Computed values

B2 RuAl in Pm-3m, -0.75% biaxial strain in the (111) plane / PET-MAD-S 1.6 (machine-learned potential) / V/N 13 Å³/atom [observed: unstrained RuAl (Pm-3m): volume = 13.39 Å³/atom (diffraction)]
NbZrPb2O6 in P4/mmm, no. 123, ε_biax = +1% in the (001) plane / r2SCAN meta-GGA / strain perpendicular to the (001) plane -0.641 %
MoCrN2 in R-3m, no. 166 / MACE-MPA-0 (machine-learned potential) (remark: not the ground state) / elastic stiffness coefficient c44 120.5 GPa / Poisson's ratio (Voigt–Reuss–Hill average) 0.324 / polycrystalline longitudinal sound velocity 6.667 km s⁻¹ / transverse sound velocity vt of the polycrystalline aggregate 3.404 km s⁻¹ / Debye temperature ΘD from the average sound velocity 533.8 K
CrC in P-6m2, on the lattice of MoC / DFT (PBE) / density of states within about 0.2 eV of the Fermi energy 0.472 states/eV per atom / mean Fermi speed 2.748 10⁵ m/s / maximum atom-resolved spin moment 0.000 μ_B
Ga2Cu3Ti3B in Amm2, no. 38 / PET-OMat-S (machine-learned potential) / Voigt–Reuss–Hill shear modulus 29.46 GPa / E_VRH 81.66 GPa
NaAlNb2O6 in P4/mmm / DFT (PBE) / mass density 4.321 g/cm3 / mean nearest-neighbour (NN) spacing 2.156 angstrom / unit cell dimension a 3.991 angstrom / unit cell dimension c 8.007 angstrom / mean distance between the aluminum site and the 12 closest atoms 2.840 angstrom
BiSbSeTe2, two-dimensional (2D) nanosheet / r2SCAN meta-GGA (remark: doubtful) / ionization potential (IP) 5.2 eV
CdZnS2 in Ima2, -4.5% biaxial strain in the (100) plane / r2SCAN meta-GGA / V/N 21 Å³/atom
Sc4GaAl3N8 in Pm, +1% uniaxial strain along [100] / PET-OMAD-S (machine-learned potential) / V/N 10 Å³/atom
SnGe3Si2N8 in Pm, no. 6, ε_biax = +1.2% in the (001) plane / r2SCAN meta-GGA / energy difference ΔE with respect to the unstrained lattice 3.017 meV per atom / half-trace of the in-plane stress tensor (compression negative) 3.402 GPa
ordered ZnSe0.25Te0.75 in P-4m2, no. 115 / GW (G0W0@PBE) / theoretical min. direct gap 1.987 eV
ordered Hf0.6Zr0.4S2, two-dimensional (2D) nanosheet, uniaxial strain εxx = +1.5%, x ∥ shortest lattice vector / r2SCAN meta-GGA / E_vac − E_CBM 5.1 eV
FeSb2 in Pnnm, no. 58, relaxed from Pnn2 / DFT (PBEsol) (remark: doubtful) / density of states within about 0.2 eV of the Fermi energy 0.491 states/eV per atom
CuInO2 in P-6m2 / DFT (PBEsol) / mean Fermi speed 2.549 10⁵ m/s / electron spin polarization in an energy window around EF -41.69 % / maximum atom-resolved spin moment 0.174 μ_B
delafossite LaCuO2 in R-3m / revPBE+D3(BJ)+U / lowest Γ-point phonon frequency excluding acoustic modes (imaginary reported as negative) 109.0 cm⁻¹
TiTaGe4 in F222, -0.5% biaxial strain in the (100) plane / DFT (PBE) / V/N 16 Å³/atom
MgBr2, sheet / PW91 / lowest Γ-point phonon frequency excluding acoustic modes (imaginary reported as negative) 87.03 cm⁻¹
GaAl2P3 in Cc, no. 9 / rSCAN (remark: doubtful: it includes the strain energy of another functional's geometry) / E_form -0.7 eV/atom
ordered Sn0.125Si0.875 in P3m1, no. 156, ε_biax = -1% in the (0001) plane / rev-vdW-DF2 / theoretical electronic band gap 0.0 eV
stannite-type SnMnCu2S4 / DFT-LDA / density of states within about 0.2 eV of the Fermi energy 0.169 states/eV per atom / electron spin polarization in an energy window around EF 20.61 % / maximum atom-resolved spin moment 3.903 μ_B [observed: ordered moment = 4.28 μB (single crystal, for Mn, 2 K, single-crystal neutron diffraction)]
Sc2O3 in R3m, no. 160 / DFT (PBE) (remark: without LO-TO splitting) / ω_max(Γ) 601 cm⁻¹ [observed: Sc2O3 (Ia-3): highest zone-centre phonon = 669 cm⁻¹ (powder, Raman)]
Sn2CuCo in P-6m2, no. 187, -3% strain along the [11-20] axis, no transverse cell relaxation / DFT-LDA / density of states within about 0.2 eV of the Fermi energy 0.690 states/eV per atom / energy difference ΔE with respect to the unstrained lattice 8.174 meV per atom / σ (uniaxial, tension positive) -5.268 GPa
ordered Ge0.4Si0.6 in Imm2, no. 44, under uniaxial strain of +1% in the [001] direction / r2SCAN meta-GGA / maximum distance from Si to its first-shell neighbors 2.404 angstrom / average lateral strain -0.253 %
ZnHf in Pm-3m, no. 221 / optB86b-vdW / V/N 18 Å³/atom
MoPI in P-6m2, no. 187, under an applied pressure of 6 GPa / PBE+D3(BJ) / V/N 19 Å³/atom
Ni8CoFe3 in Pmmm, no. 47, ε_biax = -3.6% in the (001) plane / MACE-MPA-0 (machine-learned potential) / V/N 11 Å³/atom
CaCu5-type Co5La in P6/mmm, no. 191 / CHGNet 0.3.0 (machine-learned potential) / V/N 15 Å³/atom [observed: volume = 14.96 Å³/atom (diffraction)]
Zn4CdMgO6 in P2/m, no. 10 / DFT (PBE) (remark: doubtful: it includes the strain energy of another functional's geometry) / E_form -1.4 eV/atom
anti-Ruddlesden-Popper Ca4Sb2O / DFT (PBE) / mass density 3.835 g/cm3 / mean nearest-neighbour (NN) spacing 2.696 angstrom / unit cell dimension a 4.712 angstrom / unit cell dimension c 16.38 angstrom / average distance from the Ca site to its first coordination shell 2.473 angstrom [observed: a = 4.677, c = 16.342 Å (diffraction)]
Zn2Ni2SbAs in P4mm, no. 99, -1.5% strain along the [001] axis, no transverse cell relaxation / PET-OMat-S (machine-learned potential) (remark: without LO-TO splitting) / ω_max(Γ) 232 cm⁻¹
YGa2N3 in P-3m1 / LDA (VWN)+SOC / direction-averaged hole mass mh (harmonic mean) 0.700 m0
AgTiGe in I4/mmm, no. 139 / DFT (PBEsol) / V/N 16 Å³/atom